DFT results

Compound & Symmetry & Method & E$_{form}$ [eV/atom] & lab value \\
\hline
rhombohedral FeBe$_7$GaB & R-3m & PBEsol & 0.12 & - \\
trigonal CuRhO$_2$ & P3m1 & r2SCAN+U & -0.73 & - \\
rhombohedral Cs$_2$Rb$_2$Se & R-3m & r2SCAN & -0.70 & - \\
monoclinic Na$_3$BSe$_3$ & P2$_1$/c & HSE06 & -0.88 & - \\
monoclinic YAsO$_3$ & P2$_1$/c & r2SCAN & -2.66 & - \\
orthorhombic Y$_4$NiN$_3$ & Cmcm & r2SCAN & -1.53 & - \\
orthorhombic CdGaSb$_3$ & Pna2$_1$ & r2SCANh & -0.14 & - \\
antifluorite lithium sulfide & Fm-3m & r2SCAN & -1.51 & formation enthalpy = -441.4 kJ/mol (298.15 K) \\
orthorhombic PtSiS & Pmn2$_1$ & r2SCAN+rVV10 & -0.79 & - \\
tetragonal Ti$_2$Ru$_4$BeSi & I4$_1$/amd & r2SCAN & -0.69 & - \\
NaMnTe2 & P-3m1 & r2SCAN & -0.72 & - \\
tetragonal InPS$_4$ & I-4 & r2SCAN+rVV10 & -0.49 & - \\
rhombohedral LaYZnGaGeAsO$_2$ & R3m & r2SCAN & -1.89 & - \\
monoclinic Cu$_2$InSbS$_4$ & Cm & r2SCAN+rVV10 & -0.45 & - \\
rhombohedral ordered MgSe$_{0.2}$S$_{0.8}$ & R3m & HSE06 & -1.53 & - \\
scheelite calcium tungstate & - & HSE06 & -2.67 & formation enthalpy = -1645 kJ/mol (298 K, Barin's thermochemical tables) \\
monoclinic silver diphosphide & P2$_1$/c & r2SCAN+rVV10 & -0.04 & formation enthalpy = -44.8 kJ/mol (298 K, relative to white phosphorus) \\
SrLaZrTaO4N2 & P21 & HSE06 & -2.71 & - \\
hexagonal Y$_2$Tc$_3$Rh & P6$_3$/mmc & PBEsol & -0.33 & - \\
CsK2P & P63mc & r2SCAN+rVV10 & -0.34 & - \\
hexagonal GeSb2Te4 & R-3m & r2SCAN & -0.10 & formation enthalpy = -79.14 kJ/mol (layered tetradymite-like, 298 K, silver-saturated, extrapolated from 455-505 K, EMF of galvanic cells) \\
trigonal MnSnGeO$_6$ & P312 & r2SCAN+U & -1.90 & - \\
orthorhombic strontium indium sulfide & Fddd & HSE06 & -1.21 & - \\
Pd8Ge & I4/mmm & r2SCAN & -0.16 & - \\